Calculated properties

We ran r²SCAN on a neutral Zn vacancy in Ni9Zn2Sb (space group P4/mmm) (48-atom cell) and found that its average outward movement of the atoms coordinating the defect site is -0.051 Å and its maximum host-atom displacement is 0.075 Å.
We ran HSE12s on a neutral vacant hafnium site (Va_Hf) in rhombohedral Hf6O (space group R-3, rhombohedral) (28-atom host supercell) and found that its density of states within about 0.4 eV of the Fermi energy is 0.485 states/eV per atom.
When monoclinic LaSeS (space group Cm, monoclinic) is calculated with PBEsol, the volume is 27 A^3/atom.
When the (110) facet of L21 NbCo2Al (8.3 Å thick film) is calculated with SOGGA, the work function is 4.5 eV.
When the (101) facet of tetragonal Cs2SnBr4I2 (space group I4/mmm, tetragonal) (12.8 Å thick film) is calculated with PBEsol, the E_surf is 0.1 J m-2.
We ran SOGGA on neutral copper on the cobalt site (Cu_Co) in rhombohedral Co3Cu3S8 (space group R-3m, rhombohedral) (28-atom host supercell) and found that its density of states within about 0.4 eV of the Fermi energy is 0.660 states/eV per atom.
When Rb2KNb3O9 (space group P3m1) is calculated with PBEsol, the m_e* is 0.81 m0.
When a platinum-on-tin substitution (Pt_Sn) in tetragonal CoSn2 (space group I4/mcm, tetragonal) (1 in every 16 substituted) is calculated with HSE06 (remark: doubtful: this method may have relaxed the cell to another structure than the given one), the ΔE_sub is 0.0 eV.
When monoclinic Pd3NiGe8 (space group C2, monoclinic) is calculated with r²SCAN, the formation energy is -0.1 eV per atom.
We ran r²SCAN on the (010) facet of monoclinic PbHfO3 (space group P21/m, monoclinic) (10.3 Å thick film) and found that its electron affinity (EA) is 2.1 eV.
We ran HSE06 on the (10-10) facet of trigonal KBiS2 (space group P-3m1, trigonal) (10.5 Å thick film) and found that its calculated E_gap is 2.2 eV. Measurements on KBiS2 (R-3m) find an optical gap of 1.55 eV (at room temperature, by diffuse reflectance, on a powder).
When the (110) facet of chalcopyrite InGaAs2 (10.4 Å thick film) is calculated with r²SCAN, the E_surf is 0.6 J m-2.
When tetragonal Cs2CuBrCl6 (space group I4/mmm, tetragonal) is calculated with PET-OMAD-S (machine-learned potential) (remark: without LO-TO splitting), the highest Γ-point phonon frequency is 371 cm^-1.
When tetragonal CrBO4 (space group I-4, tetragonal) is calculated with r²SCAN, the net spin moment is 0.2 Bohr magnetons per atom.
We ran r²SCAN on a lead-on-niobium substitution (Pb_Nb) in trigonal NbMoN (space group P3m1, trigonal) (1 in every 9 substituted) and found that its a-axis lattice constant is 3.085 Å, its unit-cell parameter c is 4.819 Å, its average of the 3 shortest interatomic distances from the doping site is 2.649 Å and its atomic volume change ΔΩ/Ω_0 is 2.144 %.
We ran r²SCAN on the (101) facet of tetragonal PtPd2Al (space group I4/mcm, tetragonal) (8.9 Å thick film) and found that its E_surf is 1.6 J m-2.